First-principles data

Co2 Ga1 Mg1 (space group Fm-3m, no. 225) by r2SCAN meta-GGA → largest atomic moment 1.35 μB, magnetisation 0.00 T, size of the spin polarisation at Fermi level 0.00 %, lead of parallel spins over the best other order -44 meV per magnetic atom
Cu2 O5 Ru1 (space group P2/m, no. 10) by HSE06 hybrid DFT (remark: the magnetic order is undecided) → largest atomic moment 0.83 μB, magnetisation 0.14 T
rutile FeO2 by r2SCAN meta-GGA → shear modulus 66 GPa, Young's modulus 171 GPa
Ru2 S5 Sr1 (space group Cmc21, no. 36) by r2SCAN meta-GGA → density 5.20 g/cm³, energy above competing phases 81 meV/atom, cohesive energy 4.71 eV/atom
Pd3Sc2S6 (space group C2/m) by HSE06 with spin-orbit coupling → excess of the least direct gap over the band gap by HSE06 with spin-orbit coupling 0.15 eV, narrowing of HSE06's band gap by spin-orbit coupling -0.01 eV
FeVO2(OH)2 (space group P21/m) by r2SCAN+U → density 4.10 g/cm³, energy above competing phases 2 meV/atom
Ge1 Hf2 N4 (space group Fddd, no. 70) by r2SCAN meta-GGA → volume 12.2 Å³ per atom
F1 N1 O4 Zr3 (space group Amm2, no. 38) by r2SCAN meta-GGA → volume 10.4 Å³ per atom
Al1 In1 Nb1 Se5 (space group P1, no. 1) by r2SCAN+rVV10 → volume 25.2 Å³ per atom
Ni1 Pt1 S2 (space group Pmna, no. 53) by r2SCAN+rVV10 → density 7.79 g/cm³, energy above competing phases 36 meV/atom, cohesive energy 4.77 eV/atom
Hf2 Ta4 W7 (space group R-3m, no. 166), pair: Ta W by a learned potential, in random cells that it relaxed and DFT didn't → ordering energy by a learned potential, in cells that it relaxed and DFT didn't 137 meV per atom
Mg2 O7 P2 (space group P42/ncm, no. 138) by r2SCAN+rVV10 → net moment 0.00 μB per atom
Ag2 K8 Mo1 S8 (space group P2/c, no. 13), (010) slab by r2SCAN meta-GGA → surface energy 0.14 J/m²
YCuAlP (space group R3m) by r2SCAN+rVV10 → density 4.85 g/cm³, energy above competing phases 270 meV/atom, cohesive energy 4.73 eV/atom, states at Fermi level 0.21 per eV per atom
Ge1 S4 Ta1 (space group C2/m, no. 12) by r2SCAN+rVV10 → net moment 0.00 μB per atom
Al3 Hf2 Mn1 (space group R-3m, no. 166), (02-21) slab by r2SCAN meta-GGA → work function 3.91 eV
NbP2Se7 (space group Pmc21) by r2SCAN+rVV10 → net moment 0.00 μB per atom
Cu1 Ga1 Ge2 P4 (space group I-4, no. 82), non-spin-polarized by r2SCAN+rVV10 → volume 19.2 Å³ per atom
Ag2 Ir1 O6 W1 (space group P2/m, no. 10) by r2SCAN meta-GGA (remark: the magnetic order is undecided) → net moment 0.03 μB per atom
As3 Co1 Cu1 Mg1 Zn2 (space group R3m, no. 160) by r2SCAN+rVV10 → net moment 0.00 μB per atom
Be3 N2 (space group R-3m, no. 166) by r2SCAN meta-GGA → density 2.32 g/cm³, energy above competing phases 175 meV/atom, cohesive energy 5.24 eV/atom [expt.: Be3 N2 (cubic, Ia-3): density 2.71 g/cm³]
Be3 Co1 Cu2 Fe1 (space group I4mm, no. 107) by r2SCAN meta-GGA → shear modulus 102 GPa, Young's modulus 254 GPa
C4 Co1 Sc3 (space group Immm, no. 71) by r2SCAN meta-GGA → volume 11.0 Å³ per atom [expt.: volume 11.11 Å³/atom (293 K, diffraction)]
Al1 O3 V1 (space group R3c, no. 161) by r2SCANh → calculated band gap 2.12 eV